Within hybrid DFT (HSE06), Pd substituting for Ru (Pd_Ru) in Ru₂Co [P3̄m1] (sublattice concentration 1/18) is found to have a N(E) within ~0.4 eV of EF of 0.529 states/eV per atom, a spin polarisation of the electronic states near the Fermi level of -2.64 % and a largest single-site spin moment (m_max) of 2.334 Bohr magnetons.
Mg₃RuRh₂Sn₃ [P6̄2m] was studied in HISS, where its calculated VBM–CBM gap equals 0.0 eV.
A sheet of La2PbI2 [R-3m] (1 layer) was studied in DFT (LDA), where its electron affinity equals 4.3 eV.
A neutral S self-interstitial (Sᵢ) in Pb₂SSe [Pmmm] (periodic cell with 24 atoms) was studied in DFT-PBEsol, where its calculated occupied-unoccupied gap equals 0.079 eV and its calculated largest eigenvalue gap in the neighborhood of the Fermi level equals 0.245 eV. In the lab, undoped PbS0.5Se0.5 (alloy, Fm-3m) shows a band gap of 0.33 eV (300 K).
Within optPBE-vdW, Zr₂CuAg₃Si₄ [C222] is found to have a N(E) within ~0.4 eV of EF of 0.337 states/eV per atom and an alloy formation enthalpy from the I4/mmm parent compounds ZrCu₂Si₂ and ZrAg₂Si₂ of 19.88 meV atom⁻¹.
CoPdCuSn [P3m1] was studied in MACE-MPA-0 (machine-learned potential), where its softest optical mode frequency at q = 0 (negative if unstable) equals 89.87 cm^-1.
The (11-20) surface of TaRuGe [P-6m2] (4.3 Å film) was studied in DFT (r2SCAN), where its calculated VBM–CBM gap equals 0.0 eV.
Sn substituting for Ni (Sn_Ni) in Ni₃In [Pm3̄m] (sublattice concentration 1/24) was studied in DFT-PBEsol (remark: doubtful), where its cell spin magnetic moment equals 0.231 Bohr magnetons.
The (101̄0) facet of CaZnPb [P6₃mc] (12.2 Å thick layer) was studied in r2SCAN-L (remark: doubtful), where its electron work function equals 3.9 eV.
A neutral B interstitial in MgPd2Cu [P4/mmm] (32-atom cell) was studied in DFT (r2SCAN), where its N(E) within ~0.4 eV of EF equals 0.250 states/eV per atom.
A neutral Al monovacancy (V_Al) in ScTiCu₄GaAl [P4/mmm] (periodic cell with 32 atoms) was studied in DFT (r2SCAN), where its average outward displacement of the defect's nearest neighbors equals -0.077 Å and its maximum change in position of a host atom equals 0.088 Å.
The (112̄0) facet of Pt₄Cu₃Al₃ [P3m1] (8.3 Å thick layer) was studied in WC, where its electron work function equals 4.6 eV.
Within HISS, Zr2CrTiMn2 [Cmcm] (remark: doubtful: it relaxed to a cell whose proportions differ from the given one's by over 8%) is found to have a N(E) within ~0.4 eV of EF of 0.461 states/eV per atom.
Within HISS, the (11-20) surface of KGdS2 [R-3m] (4.0 Å film) (remark: doubtful: it includes the strain energy of another functional's geometry) is found to have a surface energy of 0.6 J m-2.
Within hybrid DFT (HSE06), a neutral Zr-on-Zn antisite (site 1 of 2) in HfZr12Zn3 [P4/mmm] (32-atom cell) is found to have a N(E) within ~0.4 eV of EF of 0.863 states/eV per atom.
Within DFT (LDA), ScTe₃ [Cmcm] is found to have a N(E) within ~0.2 eV of EF of 0.264 states/eV per atom.
Within r2SCAN+rVV10, a sheet of PdCuBr₆ [C2/m] (1 layer thick) is found to have a valence band maximum below the vacuum level of 6.5 eV.
InGaP2 [P4/mmm] was studied in optB88-vdW, where its volume equals 20 Å3/atom.
Within DFT (r2SCAN), chalcopyrite GaAlAs₂ is found to have a unit cell dimension a of 5.672 Å and a unit cell dimension c of 11.35 Å.
Within DFT-PBEsol, Nb substituting for Ta (Nb_Ta) (site 2 of 3) in TiTa₅C₃ [R3] (sublattice concentration 1/20) is found to have a N(E) within ~0.4 eV of EF of 0.511 states/eV per atom.
WPt₄ [I4/m] was studied in PET-MAD-S 1.6 (machine-learned potential), where its softest optical mode frequency at q = 0 (negative if unstable) equals 101.7 cm^-1.
Sr₃Mg₂Al₄ [C2/m] was studied in DFT (r2SCAN) (remark: doubtful: it includes the strain energy of another functional's geometry), where its formation enthalpy equals -0.2 eV per atom.
Within optPBE-vdW, the (100) facet of TiIr₅ [Cmmm] (7.6 Å thick layer) is found to have a N(E) within ~0.2 eV of EF of 1.171 states/eV per atom.
The (100) facet of Na₂ZnPH [P2₁/m] (12.0 Å thick layer) was studied in HISS, where its calculated minimum direct band gap equals 1.775 eV.
Cd₂GaNO₂ [Cmc2₁] was studied in DFT (r2SCAN), where its CBM effective mass equals 0.11 m₀.
Cu substituting for Ir (Cu_Ir) in Ti₄IrAu [P4/mmm] (sublattice concentration 1/4) was studied in r2SCAN+rVV10, where its N(E) within ~0.4 eV of EF equals 0.547 states/eV per atom.
Within DFT (r2SCAN), the (11-20) surface of Ag5Cu2 [R-3m] (4.2 Å film) is found to have a surface energy of 1.2 J m-2.
Within HSE12s, the (100) facet of KAu₃Sn₃ [Pmmn] (9.3 Å thick layer) (remark: doubtful: the k-mesh, or the interpolation on it, may be too coarse) is found to have a N(E) within ~0.2 eV of EF of 0.231 states/eV per atom.
Within DFT-PBEsol, Ge substituting for Al (next to 6 Al and 6 Ti) in TiAl2 [I41/amd] (1 in 16) is found to have a substitution energy of 0.0 eV.
Within hybrid DFT (HSE06), the (100) facet of CaMnRuGe₂ [I4̄m2] (8.0 Å thick layer) (remark: doubtful: it includes the strain energy of another functional's geometry) is found to have a surface energy of 1.4 J m-2.
Within r2SCAN+rVV10, a sheet of ZrMoS₂Te₂ [Cm] (number of layers: 2) (remark: doubtful) is found to have an electron work function of 5.8 eV.
Within SevenNet-0 (machine-learned potential), Pb2Sn2S3Se [R-3m] (remark: without LO-TO splitting) is found to have a highest Γ-point phonon frequency of 223 cm^-1.